Calculations on ThMgBr₆ (space group C2/m) with rVV10 (remark: without LO-TO splitting) yield a highest phonon wavenumber at q = 0 (without LO–TO splitting) of 239 cm⁻¹.

Calculations on Sc₂O₂Se (space group P-3m1) (-3% uniaxial deformation along [0001], cell otherwise fixed) with rVV10 (remark: without LO-TO splitting) yield a highest phonon wavenumber at q = 0 (without LO–TO splitting) of 505 cm⁻¹.

Calculations on NbTiSiGe (space group Pmm2) with HSE (remark: doubtful; without LO-TO splitting) yield a highest phonon wavenumber at q = 0 (without LO–TO splitting) of 389 cm⁻¹.

Calculations on eta-Sn₄Au (space group Ccce) with PET-OMAD-S (machine-learned potential) (remark: without LO-TO splitting) yield a highest phonon wavenumber at q = 0 (without LO–TO splitting) of 139 cm⁻¹.

With HSE, we obtain for ZnNa₄As₂ (space group R-3m) (-0.8% isotropic strain within the (0001) plane) (remark: without LO-TO splitting) a highest phonon wavenumber at q = 0 (without LO–TO splitting) of 328 cm⁻¹.

Calculations on ordered Cd₀.₄Hg₀.₆Te (space group R3m) with GGA-PBEsol (remark: without LO-TO splitting) yield a highest phonon wavenumber at q = 0 (without LO–TO splitting) of 152 cm⁻¹.

With GGA-PBEsol, we obtain for MoTaGe₂Si₂ (space group Amm2) (remark: without LO-TO splitting) a highest phonon wavenumber at q = 0 (without LO–TO splitting) of 349 cm⁻¹.

Calculations on AlHf4N4 (space group I4/m) (at 4 GPa) with GGA-PBEsol (remark: without LO-TO splitting) yield a highest phonon wavenumber at q = 0 (without LO–TO splitting) of 578 cm⁻¹.

Calculations on GaRbCs₂F₆ (space group R-3) with SevenNet-0 (machine-learned potential) (remark: without LO-TO splitting) yield a highest phonon wavenumber at q = 0 (without LO–TO splitting) of 482 cm⁻¹.

Calculations on Ru₃Pt (space group Pm-3m) with PET-OMat-S (machine-learned potential) (remark: without LO-TO splitting) yield a highest phonon wavenumber at q = 0 (without LO–TO splitting) of 172 cm⁻¹.

Calculations on Ta5TiC3 (space group P3m1) with MACE-MPA-0 (machine-learned potential) (remark: without LO-TO splitting) yield a highest phonon wavenumber at q = 0 (without LO–TO splitting) of 577 cm⁻¹.

With SevenNet-0+D3(BJ) (machine-learned potential), we obtain for Mg₂GeSe₄ (space group Fd-3m) (remark: without LO-TO splitting) a highest phonon wavenumber at q = 0 (without LO–TO splitting) of 273 cm⁻¹.

Calculations on ordered Hg₀.₄Zn₀.₆S₀.₄Se₀.₆ (space group R3m) (using the Cd₂Zn₃S₂Se₃ cell parameters) with PET-OMat-S (machine-learned potential) (remark: without LO-TO splitting) yield a highest phonon wavenumber at q = 0 (without LO–TO splitting) of 305 cm⁻¹.

With SevenNet-0 (machine-learned potential), we obtain for TiNbNi2Zn2 (space group P-3m1) (remark: without LO-TO splitting) a highest phonon wavenumber at q = 0 (without LO–TO splitting) of 230 cm⁻¹.

With r²SCAN+rVV10, we obtain for HgTi₂Cl₄ (space group C2/m) (pressure: 2 GPa) (remark: without LO-TO splitting) a highest phonon wavenumber at q = 0 (without LO–TO splitting) of 406 cm⁻¹.

With GGA-PBEsol, we obtain for Ti2FeH2 (space group I4/mmm) (remark: without LO-TO splitting) a highest phonon wavenumber at q = 0 (without LO–TO splitting) of 1308 cm⁻¹.

Calculations on Ag₂Sb (space group C2/c) with GGA-PBEsol (remark: without LO-TO splitting) yield a highest phonon wavenumber at q = 0 (without LO–TO splitting) of 138 cm⁻¹.

With GGA-PBEsol, we obtain for Zr3CoNi2Ga3 (space group P-62m) (remark: without LO-TO splitting) a highest phonon wavenumber at q = 0 (without LO–TO splitting) of 239 cm⁻¹.

With GGA-PBEsol, we obtain for PbPt₅ (space group Cmmm) (remark: without LO-TO splitting) a highest phonon wavenumber at q = 0 (without LO–TO splitting) of 169 cm⁻¹.

With GGA-PBEsol, we obtain for RuVP (space group F-43m) (remark: without LO-TO splitting) a highest phonon wavenumber at q = 0 (without LO–TO splitting) of 318 cm⁻¹.

With MEAM (force field), we obtain for Mn (space group R-3m) (at 10 GPa) (remark: without LO-TO splitting) a highest phonon wavenumber at q = 0 (without LO–TO splitting) of 243 cm⁻¹.

With PET-OMAD-S (machine-learned potential), we obtain for Li₂NaSeCl (space group I4mm) (remark: without LO-TO splitting) a highest phonon wavenumber at q = 0 (without LO–TO splitting) of 410 cm⁻¹.

With r²SCAN, we obtain for triclinic magnesium pyrovanadate (remark: without LO-TO splitting) a highest phonon wavenumber at q = 0 (without LO–TO splitting) of 1040 cm⁻¹.

With GGA-PBEsol, we obtain for MgK₂BrClI₂ (space group Immm) (remark: without LO-TO splitting) a highest phonon wavenumber at q = 0 (without LO–TO splitting) of 280 cm⁻¹.

Calculations on Hg₆S₂Se₃Te (space group P3m1) with PET-OMat-S (machine-learned potential) (remark: without LO-TO splitting) yield a highest phonon wavenumber at q = 0 (without LO–TO splitting) of 238 cm⁻¹.

With rigid-ion Morse (force field), we obtain for high-pressure clinoenstatite (MgSiO3) (space group C2/c) (remark: without LO-TO splitting) a highest phonon wavenumber at q = 0 (without LO–TO splitting) of 1006 cm⁻¹. Experiment gives MgSiO3 (R-3) a highest zone-centre phonon of 802 cm⁻¹ (powder, 293 K, Raman spectroscopy).

With GGA-PBEsol, we obtain for In4GaPAs4 (space group Imm2) (-2.4% uniaxial strain along [010]) (remark: without LO-TO splitting) a highest phonon wavenumber at q = 0 (without LO–TO splitting) of 317 cm⁻¹.

Calculations on L21 InPd₂Gd (+1% isotropic strain within the (001) plane) with PET-OMat-S (machine-learned potential) (remark: without LO-TO splitting) yield a highest phonon wavenumber at q = 0 (without LO–TO splitting) of 131 cm⁻¹.

With PET-OMAD-S (machine-learned potential), we obtain for MoZrN (space group Pmn2₁) (remark: without LO-TO splitting) a highest phonon wavenumber at q = 0 (without LO–TO splitting) of 678 cm⁻¹.

Calculations on Pb₂PtNi (space group P-3m1) with HSEsol (remark: without LO-TO splitting) yield a highest phonon wavenumber at q = 0 (without LO–TO splitting) of 220 cm⁻¹.

Calculations on CsK2AsO4 (space group I-42m) with GGA-PBEsol (remark: without LO-TO splitting) yield a highest phonon wavenumber at q = 0 (without LO–TO splitting) of 763 cm⁻¹.

With r²SCAN+D3(BJ), we obtain for BiTeI (space group C2/m) (remark: without LO-TO splitting) a highest phonon wavenumber at q = 0 (without LO–TO splitting) of 150 cm⁻¹. In experiments on BiTeI (trigonal layered ambient-pressure phase, P3m1), the highest zone-centre phonon is 150 cm⁻¹ (single crystal, polarised Raman spectroscopy).